YLuO3 (space group R-3), scandium substitutional on yttrium (ScY), sublattice concentration 1/6 by DD-r2SCANH => calculated widest gap near the Fermi level 7.123 eV, calculated gap between filled and empty levels 7.123 eV
InAlPAs (space group Pmm2), neutral antisite arsenic on the indium sublattice (AsIn) (next to 2 As and 2 P), supercell of 32 atoms by WC => calculated widest gap near the Fermi level 0.295 eV, calculated gap between filled and empty levels 0.295 eV
Rb3FeO3 (space group C2/m) by B3LYP => calculated widest gap near the Fermi level 3.576 eV, calculated gap between filled and empty levels 3.576 eV, largest spin moment on one atom 3.789 μB
Hg2Zn3Se2Te3 (space group Cm), neutral antisite mercury on the zinc sublattice (HgZn) (site 3 of 3), supercell of 30 atoms by HISS+SOC => calculated widest gap near the Fermi level 0.700 eV, calculated gap between filled and empty levels 0.700 eV
AgAlSTe (space group I212121), I substituting for Te, 1 in 8 by HSE06 => calculated widest gap near the Fermi level 1.459 eV, calculated gap between filled and empty levels 0.000 eV
PtS4F (space group P-1), chlorine substitutional on fluorine (ClF), sublattice concentration 1/4 by r2SCAN+D3(BJ) => calculated widest gap near the Fermi level 1.843 eV, calculated gap between filled and empty levels 1.843 eV
In5AlP5As (space group Pm) by RS-DDH => calculated widest gap near the Fermi level 1.339 eV, calculated gap between filled and empty levels 1.339 eV
hexagonal LaBr3 (space group P63/m), Se substituting for Br, 1 in 18 by HSE06 => calculated widest gap near the Fermi level 2.346 eV, calculated gap between filled and empty levels 1.651 eV, net spin moment of the cell 1 μB, largest spin moment on one atom 0.641 μB; vs experiment: undoped LaBr3 (P63/m): band gap = 5.9 eV